First-principles data

r2SCAN gives V substituting for Ta (3-fold site) in Ta3AlC2 (P63/mmc) (1 in 24) a density of states within about 0.4 eV of the Fermi level of 0.199 states/eV per atom.
r2SCAN gives K2FeRuO6 (R3m) an energy of formation of -1.40 eV/atom.
r2SCAN+SOC predicts that Ga_B in w-BN (1 in 36) has a substitution energy of 4.56 eV.
r2SCAN predicts that AlGeO3(10-10) (No. 162) (4.2 Å film) has an ionization energy of 6.83 eV.
Measurements on ZnK3H5 (I4/mcm) find a = 7.582, c = 11.167 Å (diffraction). PBEsol gives ZnK3H5 (No. 140) a lattice constant a of 7.395 Å, a lattice constant c of 11.04 Å, a density of 2.066 g/cm³, a mean distance to the nearest neighbour of 2.124 Å and a mean distance from Zn to its 4 nearest neighbours of 1.645 Å.
r2SCAN predicts that Gd_La in TiLaGe3 (No. 194) (1 in 6) has a substitution energy of 0.63 eV.
HSE06 predicts that S_Br (next to 2 Ca and 1 Mn) in a sheet of MnCa2Br6 (1 in 18) has a calculated widest gap near the Fermi level of 2.692 eV, a calculated gap between filled and empty levels of 1.712 eV, a net spin moment of the cell of 14 μB and a largest spin moment on one atom of 4.582 μB.
PET-OMat-S (machine-learned potential) gives a neutral Al vacancy (site 1 of 5) in InAl5Sb6 (P3m1) (48-atom cell, from the pure elements) a defect formation energy of 2.18 eV.
LDA predicts that Li4Al2GaBSe8 (C2) has a mean electron mass of 0.37 m_e.
PET-MAD-S 1.6 (machine-learned potential) predicts that CdMg2CaSe4 (No. 139) has an energy of formation of -1.44 eV/atom.
PBEsol predicts that a thin (10-10)-oriented layer of MgSr5 (about 12 Å thick ({11-20} on the underlying hexagonal axes), with Cd for the outermost Sr) has a work function of 2.49 eV.
HSE06 predicts that Bi_Ta in β-Ta2N (1 in 18) has a substitution energy of 5.59 eV.
HSE06 predicts that the (110) surface of CdSiP2 (I-42d) (6.0 Å film) has a surface energy of 0.79 J/m2.
HSE06 gives W3RuIr2 (P4/mmm) a calculated band gap of 0.00 eV.
MACE-MPA-0 (machine-learned potential) gives NiIr2Mo3 (No. 38) a volume of 14.3 Å³/atom.
HSE06 gives neutral Hf_Mn in HfMnF6 (No. 225) (32-atom cell, from the pure elements) (remark: doubtful: it includes the strain energy of another functional's geometry) a defect formation energy of 2.53 eV.
r2SCAN gives Rb_Cs in CaCsHF2 (No. 123) (1 in 8) a lattice constant a of 4.516 Å, a lattice constant c of 4.548 Å, a mean distance from the doped site to its 12 nearest neighbours of 3.165 Å and a change in volume per atom of -0.604 %.
Experimentally, UPt (Cmcm) has a saturation moment per atom of 0.1 μB (CrB type, approximate, magnetization). r2SCAN predicts that UPt (Cmcm) (remark: doubtful: this method may have relaxed the cell to another structure than the given one) has a net moment of 0.61 μB/atom.
MS-PBEl gives Te_Se (site 1 of 3) in Cr7Se8 (No. 12) (1 in 16) (remark: doubtful: it includes the strain energy of another functional's geometry) a substitution energy of 0.89 eV.
PBEsol predicts that In substituting for Zn in Cd2HgZnTe4 (P-42m) (1 in 4) has a substitution energy of 0.87 eV.
HSE06 predicts that Fe_Nb in Nb3S4 (No. 176) (1 in 12) has a substitution energy of 1.71 eV.
PBEsol gives Sn5Si (No. 36) a mean distance from Sn to its 4 nearest neighbours of 2.781 Å.
HSE06 gives CoRu4Hf5(1 0 1) (No. 123) (6.3 Å film) a work function of 3.53 eV.
vdW-DF3-opt2 gives neutral V_Ti (site 2 of 2) in ZnTi3O (No. 63) (30-atom cell) a density of states within about 0.4 eV of the Fermi level of 0.783 states/eV per atom.
BLYP predicts that HfRuSi (Pnma) has a density of states within about 0.4 eV of the Fermi level of 0.460 states/eV per atom.
HSE06 gives the (001) surface of TlZnCl3 (C2/m) (4.9 Å film) a calculated smallest direct gap of 5.388 eV.
PBEsol gives Sn2Au2PdSb2(1 1 0) (No. 12) (7.9 Å film) a calculated band gap of 0.00 eV.
HISS gives YHOSe(1 0 0) (No. 11) (15.4 Å film) an ionization energy of 6.02 eV.
r2SCAN gives AlNi4Fe3 (No. 12) a density of states within about 0.4 eV of the Fermi level of 0.590 states/eV per atom, a spin polarisation near the Fermi level of -47.64 % and a largest spin moment on one atom of 3.032 μB.
PBEsol gives rhombohedral ScCuO2 a bulk modulus of 149 GPa.
PBEsol predicts that the (10-10) surface of TaWN (P31m) (18.0 Å film) has a calculated band gap of 0.00 eV.
HSE06 gives Co3Fe2Ge (No. 164) a net moment of 1.83 μB/atom.